## θ-Al2O3 (C2/m), no spin
r2SCAN+rVV10 results
volume per atom: 9.3 Å³/atom
expt.: Al2O3 (C2/m): volume 9.37 Å³/atom (diffraction)

## La2Ni (C2/m)
DFT (r2SCAN) results
magnetic moment: 0.14 μB per atom

## Al3NbO6 (P-1)
DFT (r2SCAN) results
D_calc: 4.79 g cm⁻³
E_compound − E_competing phases: 105 meV per atom
energy of cohesion: 6.45 eV/atom

## BNi6Si2 (P-62m)
DFT (r2SCAN) results
D_calc: 7.73 g cm⁻³
E_compound − E_competing phases: -16 meV per atom
energy of cohesion: 5.29 eV/atom
density of states at the Fermi energy: 0.41 per eV per atom

## Al6Co7 (I4/mmm)
DFT (PBEsol) results
D_calc: 6.53 g cm⁻³
E_compound − E_competing phases: 32 meV per atom
density of states at the Fermi energy: 0.45 per eV per atom

## BeCo2 (I4/mmm), (101) surface
DFT (r2SCAN) results
work function: 4.61 eV

## Ba2ZnMoO6 (Pmc21)
DFT (r2SCAN) results
volume per atom: 16.1 Å³/atom

## BaCo2N2Sn (P1)
DFT (r2SCAN) results
volume per atom: 18.2 Å³/atom

## Au4Cu2La (Pnma)
DFT (r2SCAN) results
formation energy per atom: -0.43 eV/atom

## Fe8Ga4V3W (Pm-3m), (110) surface
DFT (r2SCAN) results
surface energy per unit area: 2.19 J/m2

## As2K2Ni (Cmcm)
DFT (r2SCAN) results
D_calc: 3.62 g cm⁻³
E_compound − E_competing phases: -26 meV per atom
energy of cohesion: 2.95 eV/atom

## GeSe (P63mc)
hybrid DFT (HSE06) results
theoretical bandgap: 0.00 eV
expt.: GeSe (orthorhombic): band gap 1.2 eV (approximate value)